DFT results

Compound & Symmetry & System & Theory & Remark & Result & experiment \\
\hline
ordered Cd₀.₂₅Zn₀.₇₅S & Cm & under 12 GPa pressure & GGA-PBE & - & hole mass (harmonic mean over directions) 0.465 m_e & - \\
ordered W₀.₅Mo₀.₅ & Cmmm & shear strain of +4.5% between the [100] and [001] directions & rev-vdW-DF2 & - & density of states within about 0.2 eV of the Fermi level 0.544 states/eV per atom; energy relative to the unstrained cell 12.47 meV/atom; shear stress 5.675 GPa & - \\
NaCl-type sodium bromide & - & - & HSE06@PBE & - & computed smallest direct gap 5.147 eV & band gap = 7.7 eV (single crystal) \\
LuGa₂AlO₆ & R3 & - & MACE-MPA-0 (machine-learned potential) & - & formation energy -2.69 eV per atom & - \\
nickel monoxide & - & sheet & GGA-PBEsol & - & net magnetic moment 0.53 μB per atom & - \\
NaLi4VO4 & Pmmn & - & PBE+U & - & formation energy -2.08 eV per atom & - \\
infinite-layer SrFeO₂ & P4/mmm & spin polarization neglected & HSE03 & - & computed band gap 0.00 eV & - \\
magnesium monoxide & Fm3̄m & - & GGA-PBEsol & - & computed smallest direct gap 4.650 eV & band gap = 7.77 eV (rocksalt, 300 K) \\
Ni₃Cu₃Sn₂ & Pmm2 & +0.5% isotropic strain within the (001) plane & GGA-PBEsol & - & volume 13.2 Å³ per atom & - \\
Ge4SSe3 & Pm & -1% uniaxial strain along [010] & rev-vdW-DF2 & doubtful & hole mass (harmonic mean over directions) 0.487 m_e & - \\
HfSn₂S₆ & - & sheet & GGA-PBE & - & ionization potential 6.66 eV & - \\
WS & P-6m2 & - & GGA-PBEsol & - & density of states within about 0.2 eV of the Fermi level 0.831 states/eV per atom; mean Fermi velocity 5.945 10⁵ m/s & - \\
B6N5P & P-6m2 & - & GFN1-xTB (tight binding) & - & shear modulus (Hill average) 54.16 GPa; Young's modulus (Hill average) 141.1 GPa; elastic constant C11 660.9 GPa; elastic constant C12 314.7 GPa; elastic constant C13 5.20 GPa; elastic constant C33 16.96 GPa & - \\
ordered In₀.₈Al₀.₂P₀.₆Sb₀.₄ & R3m & - & vdW-DF2 & - & volume 31.9 Å³ per atom & - \\
BaFe2HfO6 & R-3c & - & PBE+U & - & volume 15.6 Å³ per atom & - \\
V₂TaMoC₄ & C2/m & - & GGA-PBEsol & - & computed band gap 0.00 eV & - \\
BaGaBO3F2 & P63/m & - & GGA-PBEsol & - & volume 12.2 Å³ per atom & volume = 12.54 Å³/atom (diffraction) \\
Sr2FeVO6 & P4/mmm & - & r2SCAN meta-GGA & - & net magnetic moment 0.40 μB per atom & - \\
ErZn & Pm3̄m & at the lattice parameters of LaZn & GGA-PBEsol & - & mean distance to the nearest neighbour 3.196 Å; mean distance from the Er site to its 8 nearest neighbours 3.196 Å & - \\
CoMn & R3̄m & shear strain of +3.6% between the [112̄0] and [0001] directions & revPBE & - & density of states within about 0.2 eV of the Fermi level 1.540 states/eV per atom; mean Fermi velocity 3.002 10⁵ m/s; spin polarisation near the Fermi level 6.15 %; largest spin moment on one atom 0.627 μB; energy relative to the unstrained cell 6.173 meV/atom; shear stress 4.599 GPa & - \\
ordered Hf₀.₂₅Zr₀.₇₅Si₂ & Amm2 & - & PET-OMAD-S (machine-learned potential) & - & bulk modulus 128 GPa & - \\
Rb₂MnSe₂ & Ibam & - & rVV10 & - & largest spin moment on one atom 4.190 μB & - \\
Pb₄SnSe₅ & R3̄m & +1% isotropic strain within the (0001) plane & GGA-PBEsol & - & energy relative to the unstrained cell 1.238 meV/atom; mean in-plane stress, positive in tension 0.724 GPa & - \\
YTaP₂Cl₂ & R3̄m & - & GGA-PBE & - & formation energy -0.59 eV per atom & - \\